Computed values

| formula | symmetry | case | expt. | functional | remark | V/N [Å³ per atom] |
|---|---|---|---|---|---|---|
| Ta5Fe | P4/mmm, #123 | (100) in-plane biaxial strain of +2.4% | - | HSE | - | 17 |
| RhNi2AgAl4 | P4/mmm, #123 | - | - | TM | - | 13 |
| Ti3Ni2Ga | P4/mmm, #123 | - | - | HSE | - | 14 |
| IrB | I41md | - | - | GGA-PBEsol | - | 10 |
| In3AlP3As | Cm, #8 | - | - | GGA-PBEsol | - | 25 |
| Cd3HgSb4As3P | R3m, #160 | - | - | HSE | - | 25 |
| Na2LiAg3C6 | R32, #155 | - | - | GGA-PBEsol | - | 20 |
| AuInSb2 | P4mm, #99 | - | - | r²SCAN | - | 24 |
| BaAu2O4 | I41/a, #88 | [001] axis strained uniaxially by +1.2% | unstrained BaAu2O4 (I41/a): volume 15.14 Å³/atom (diffraction) | WC | - | 15 |
| La2Zn3Al | Cm, #8 | - | - | PET-OMAD-S (machine-learned potential) | - | 21 |
| YCoC2 | Amm2, #38 | - | - | PET-OMAD-S (machine-learned potential) | - | 12 |
| Pt2S3Te | P3m1, #156 | - | - | HSE06+D3(BJ) | doubtful: it relaxed to a cell whose proportions differ from the given one's by over 8% | 18 |